Calculated properties

crystal	space group	case	theory	remark	result	lab value
tetragonal CoIn₂S₄	#82	-	MACE-MPA-0 (machine-learned potential)	-	formation energy -0.41 eV per atom	-
ZnAuSb	P63mc	+3% biaxial strain in the (0001) plane	PBEsol	-	density of states within about 0.2 eV of the Fermi level 0.317 states/eV per atom; mean in-plane stress, positive in tension 1.184 GPa	-
monoclinic Cl₄H₂Si₂	#14	+0.5% uniaxial strain parallel to [001]	LDA	doubtful	hole mass (harmonic mean over directions) 6.236 m_e	-
Br	C2/m	at 2 GPa	HISS	-	calculated band gap 1.50 eV	-
orthorhombic Ge₃Se₂Sn₂Te₃	#44	+3% [001] uniaxial strain, lateral dimensions fixed	r2SCAN	-	mean distance to the nearest neighbour 2.793 Å; shortest distance from Ge to its first shell of neighbours 2.643 Å; longest distance from Ge to its first shell of neighbours 3.726 Å	-
triclinic C₆H₆In₂Cl₂Se₄	#2	under an applied pressure of 1 GPa	r²SCAN+D4	-	volume 16.7 Å³ per atom	-
SeSn₂Te	-	sheet, biaxial in-plane strain ε = -1%	HSE06	-	mean electron effective mass 0.14 electron masses	-
GdVO4	I41/amd	+1% uniaxial strain along [110]	PBEsol	-	volume 13.6 Å³ per atom	unstrained GdVO4 (I41/amd): volume 13.86 Å³/atom (293 K, diffraction)
orthorhombic Si₆TaV₂	#21	under an applied pressure of 2.5 GPa	SG4	-	volume 13.0 Å³ per atom	-
tetragonal AgCa₂	#139	-	r2SCAN	-	formation energy -0.20 eV per atom	-
hexagonal At₂Pb	#186	-	mBJ+SOC	-	hole mass (harmonic mean over directions) 0.289 m_e	-
tetragonal CoCuPt₂	#123	-	r2SCAN	-	volume 13.4 Å³ per atom	-
monoclinic GeTe₃Tl	#11	-	r2SCAN	doubtful: the cell's symmetry or starting geometry may have kept it from a lower structure	shortest distance from Te to its first shell of neighbours 2.807 Å; longest distance from Te to its first shell of neighbours 3.986 Å	-
orthorhombic O₅TiW	#38	(010) biaxial strain, ε = -1%	PBEsol	-	density of states within about 0.2 eV of the Fermi level 0.103 states/eV per atom; energy relative to the unstrained cell 4.199 meV/atom; mean in-plane stress, positive in tension -4.887 GPa	-
hexagonal C₂CrN₂Ti₃	#187	-	r2SCAN	-	density 5.077 g/cm³; mean distance to the nearest neighbour 2.155 Å; lattice constant a 2.986 Å; lattice constant c 10.49 Å; mean distance from the Ti site to its 6 nearest neighbours 2.171 Å	-
orthorhombic Ga₂SrTe₄	#66	-	r2SCAN	-	volume 33.8 Å³ per atom	volume 32.54 Å³/atom (diffraction)
monoclinic Se₂SnTe₂V	#10	-	MGGAC	not the ground state	net magnetic moment 0.27 μB per atom	-
monoclinic CsHSb	#12	-	PBEsol	-	lowest optical phonon at the zone centre (negative if imaginary) 35.42 cm⁻¹	-
orthorhombic CuF₆Sr₂	#64	-0.5% uniaxial strain parallel to [100]	r2SCAN	-	volume 14.9 Å³ per atom	unstrained CuF6Sr2 (Cmce): volume 14.88 Å³/atom (diffraction)
monoclinic Cd₄HgS₄Te	#8	(001) biaxial strain, ε = -1.6%	PBEsol	-	volume 26.2 Å³ per atom	-
triclinic As₂O₇Zn₂	#2	-	r2SCAN	-	mean electron effective mass 0.32 electron masses	-
hexagonal CaCdSn	#194	-	SevenNet-0 (machine-learned potential)	-	lowest optical phonon at the zone centre (negative if imaginary) -65.69 cm⁻¹	-
hexagonal InPbSb	#186	(0001) biaxial strain, ε = -1.5%	PET-OMAD-S (machine-learned potential)	-	energy relative to the unstrained cell 1.905 meV/atom; mean in-plane stress, positive in tension -0.691 GPa	-
Ca2Au4GaGe3	P-4m2	+0.5% uniaxial strain along [001]	LDA	-	density of states within about 0.2 eV of the Fermi level 0.413 states/eV per atom	-